First-principles data

Crystal; Space group; Case; Theory; Remark; Result; expt.
trigonal Te; -; +1.5% isotropic strain within the (0001) plane; DFT-HSE06; doubtful: the step to a band edge, which was taken from another method's bands, may not hold here; calculated VBM–CBM gap 0.4 eV; unstrained Te (P3221): band gap = 0.33 eV
Mg3Ti2O7; Cmc2_1; +2.4% isotropic strain within the (001) plane; DFT-PBEsol; -; electron effective mass 2.56 m0; -